Computed values

At the PBE0@PBE level, a two-dimensional crystal of BiInSeTe2 shows a theoretical minimum direct band gap of 1.434 eV.
In experiments on CsI (Pm-3m) at ambient pressure, the band gap is 6.2 eV. At the GW (G0W0 from PBE) level, CsI in P63/mmc (at 1 GPa) shows a theoretical minimum direct band gap of 6.110 eV.